Computed values

Q: What does the Bethe-Salpeter equation (on r2SCAN's bands, from G0W0's gap) give for Ta2Zn2Mg2O9 (P-3c1) (gap: G0W0)?
A: The computed first bright exciton energy (based on the G0W0 gap) is 5.16 eV.

In the lab, InCuO2 (R-3m) shows a volume of 13.60 Å³/atom (diffraction).
Q: What does DFT-r2SCAN give for 3R-InCuO2?
A: The volume per atom is 13.7 Å³ per atom.

Q: What does DFT-r2SCAN give for CuAg4I4Br (I-4)?
A: The electronic dielectric permittivity εel (r2SCAN meta-GGA) is 4.86.

Task: estimate the DFT-PBE result for Al2PtNb (Fm-3m).
Answer: net spin moment 0.34 Bohr magnetons per atom